## wolframite-type scandium tantalate (space group P2/c)
r2SCAN results
static dielectric constant: 22

## ordered Mg0.75Hg0.25O (space group P3m1)
rMS-RPBEl results
conduction-band effective mass: 0.27 mₑ

## LaAgAu3 (space group Imm2)
PET-OMat-S (machine-learned potential) results
Debye temperature (elastic): 128.2 K

## Nb3W (space group Pm-3n), +3.38% shear strain between [001] and [110]
r2SCAN results
density of electronic states g(E) within roughly 0.2 eV on either side of the Fermi level: 1.145 states/eV per atom
E_strain: -0.954 meV/atom
shear stress component: -0.115 GPa

## Heusler MnCo2Sn
revTPSS results
remark: doubtful: it includes the strain energy of another functional's geometry
heat of formation: -0.2 eV per atom
experiment: formation enthalpy = -62.5 kJ/mol (give or take 0.029, at 298 K, by direct synthesis calorimetry)

## PdAg5 (space group P2/m)
PBEsol results
density of electronic states g(E) within roughly 0.4 eV on either side of the Fermi level: 0.271 states/eV per atom

## MgCdZn2Te2Se2 (space group C2)
PBEsol results
remark: doubtful
static dielectric constant: 10

## ordered In0.2Ga0.8As0.4P0.6 (space group R3m), on the lattice of InAl4As2P3
PBEsol results
theoretical band-gap energy: 0.6 eV

## Pb2AsI (space group R3m)
MACE-MPA-0 (machine-learned potential) results
shear modulus (VRH average): 10.48 GPa
VRH Young's modulus: 27.98 GPa
elastic modulus C11: 41.75 GPa
elastic modulus C12: 20.93 GPa
elastic modulus C13: 20.02 GPa
elastic modulus C33: 49.30 GPa

## BaMgHfSe4 (space group P4/nbm)
r2SCAN results
frequency of the lowest Γ-point optical mode (negative values denote imaginary frequencies): 35.14 1/cm
average high-frequency dielectric constant: 4.495
mean long-wavelength refractive index: 2.120
ne − no: -0.045

## YSI (space group Pmmn)
r2SCAN+D3(BJ) results
frequency of the lowest Γ-point optical mode (negative values denote imaginary frequencies): 41.81 1/cm

## LuZnAsO (space group P4/nmm)
PBEsol results
remark: doubtful
static dielectric constant: 28